{"formula": "LuY2O4Cl", "sg": "P4/mmm", "xc": "SevenNet-0 (machine-learned potential)", "volume [Å³ per atom]": 17}
{"formula": "CHfN2Ti2", "sg": "P3m1", "case": "under biaxial strain of +2.4% in the (0001) plane", "xc": "DFT-PBEsol", "strain normal to the (0001) plane [%]": -1.472}
{"formula": "TaWTe8", "sg": "P422", "xc": "DFT-r2SCAN", "volume [Å³ per atom]": 30}
{"formula": "AlB2-type B2Ti", "sg": "P6/mmm", "xc": "DFT-r2SCAN", "volume [Å³ per atom]": 9, "lab value": "volume = 8.59 Å³/atom (diffraction)"}
{"formula": "nickeline (AsNi)", "case": "under biaxial strain of -2% in the (0001) plane", "xc": "DFT-PBEsol", "volume [Å³ per atom]": 14, "lab value": "unstrained AsNi (P63/mmc): volume = 14.07 Å³/atom (diffraction)"}
{"formula": "HfMo2Si4Ti", "sg": "Pm", "xc": "DFT (LDA)", "remark": "doubtful", "density of states within about 0.2 eV of the Fermi level [states/eV per atom]": 0.348}
{"formula": "AsF6Rb", "sg": "R-3", "xc": "DFT-PBEsol", "volume [Å³ per atom]": 15}
{"formula": "GeO8SiZr2", "sg": "I-4", "case": "uniaxially strained by -1.6% along [100]", "xc": "DFT-PBE", "energy relative to the unstrained cell [meV/atom]": 2.400, "uniaxial stress, positive in tension [GPa]": -4.399}
{"formula": "HfZrS2Se2", "sg": "P-3m1", "case": "+2% biaxial strain in the (0001) plane, other dimensions held", "xc": "HSEsol", "calculated band gap [eV]": 1.0}
{"formula": "cubic double perovskite Ba2BiO6Sb", "case": "uniaxially strained by +2% along [111]", "xc": "HSE06@PBE", "calculated band gap [eV]": 2.6}
{"formula": "cubic perovskite AlO3Y", "sg": "Pm-3m", "xc": "DFT-PBE", "elastic constant C44 [GPa]": 144.8}
{"formula": "Mn5Sn2Ti", "sg": "Amm2", "case": "under biaxial strain of -1.5% in the (100) plane", "xc": "DFT-PBE", "remark": "doubtful", "volume [Å³ per atom]": 14}
{"formula": "fluorite-type Al2Pt", "case": "+2% biaxial (001) strain at constant perpendicular cell length", "xc": "MACE-MPA-0 (machine-learned potential)", "lowest optical phonon at the zone centre (negative if imaginary) [cm⁻¹]": 202.9}
{"formula": "AgCo2Ni", "sg": "Pmm2", "xc": "vdW-DF-C09", "density of states within about 0.2 eV of the Fermi level [states/eV per atom]": 1.190, "mean Fermi velocity [10⁵ m/s]": 2.304, "spin polarisation near the Fermi level [%]": -71.95, "largest spin moment on one atom [μB]": 1.657}
{"formula": "Mg4Se3Te", "sg": "P3m1", "xc": "PET-MAD-S 1.6 (machine-learned potential)", "shear modulus (Hill average) [GPa]": 15.92, "Young's modulus (Hill average) [GPa]": 42.64, "elastic constant C11 [GPa]": 67.57, "elastic constant C12 [GPa]": 34.92, "elastic constant C13 [GPa]": 30.77, "elastic constant C33 [GPa]": 69.64}
{"formula": "CdO8W2Zn", "sg": "P2", "xc": "DFT-PBEsol", "lattice constant a [Å]": 4.825, "lattice constant b [Å]": 5.830, "lattice constant c [Å]": 4.984, "density [g/cm³]": 7.977, "mean distance to the nearest neighbour [Å]": 1.884, "β of the conventional cell [°]": 90.95}
{"formula": "BaGe2MgO8Sr2", "sg": "P-3m1", "case": "under biaxial strain of -4.5% in the (0001) plane", "xc": "DFT-PBE", "volume [Å³ per atom]": 13}
{"formula": "C2GeTa", "sg": "P63mc", "xc": "DFT-PBE", "formation energy [eV per atom]": 0.4}
{"formula": "Mg4GeSiO8", "sg": "P3m1", "xc": "SevenNet-l3i5 (machine-learned potential)", "shear modulus (Hill average) [GPa]": 59.92, "Young's modulus (Hill average) [GPa]": 152.5, "elastic constant C11 [GPa]": 163.5, "elastic constant C12 [GPa]": 75.30, "elastic constant C13 [GPa]": 60.71, "elastic constant C33 [GPa]": 314.8}
{"formula": "AlIn2O6Sc", "sg": "Cm", "xc": "HSE03", "calculated smallest direct gap [eV]": 4.048}
{"formula": "Al3GaIn4O12", "sg": "R3", "xc": "r²SCAN+D3(BJ)", "volume [Å³ per atom]": 10}
{"formula": "C2Cd2Co3Fe3", "sg": "P4mm", "xc": "DFT-r2SCAN", "magnetic moment [μB per atom]": 1.0}
{"formula": "hexagonal-diamond Ge", "case": "shear strain of +4.5% between the [1-100] and [0001] directions", "xc": "DFT-r2SCAN", "remark": "without LO-TO splitting", "highest zone-center phonon [cm⁻¹]": 298, "lab value": "unstrained Ge (4-layer polytype, P63/mmc): highest zone-centre phonon = 299 cm⁻¹ (powder, Raman)"}
{"formula": "GeN4Si2", "sg": "Pm", "case": "under biaxial strain of +1% in the (001) plane", "xc": "HSE06@PBE", "calculated smallest direct gap [eV]": 4.971}
{"formula": "tetragonal NiO6Sr2W", "xc": "DFT-PBE", "formation energy [eV per atom]": -2.3}
{"formula": "rock-salt CsF", "sg": "Fm-3m", "case": "+4.5% biaxial strain in the (001) plane", "xc": "DFT (LDA)", "energy relative to the unstrained cell [meV/atom]": 18.57, "mean in-plane stress, positive in tension [GPa]": 2.408}
{"formula": "MnCo4Ni3", "sg": "P-4m2", "case": "+2% uniaxial strain along [001], other dimensions held", "xc": "DFT-PBEsol", "magnetic moment [μB per atom]": 1.5}
{"formula": "C5Ti4W", "sg": "R-3m", "xc": "r²SCAN+rVV10", "volume [Å³ per atom]": 10}
{"formula": "PbSSeZn", "sg": "P-6m2", "case": "in the SnZnSSe lattice", "xc": "PBE0", "calculated band gap [eV]": 1.8}
{"formula": "CSi9", "sg": "Cm", "xc": "PET-OMat-S (machine-learned potential)", "elastic Debye temperature [K]": 651.9}
{"formula": "Ge3Si4Sn", "sg": "P3m1", "xc": "DFT-PBEsol", "lattice constant a [Å]": 3.992, "lattice constant c [Å]": 13.17, "density [g/cm³]": 4.101, "mean distance to the nearest neighbour [Å]": 2.423}
{"formula": "FePd", "sg": "R-3m", "xc": "DFT-PBEsol", "volume [Å³ per atom]": 13}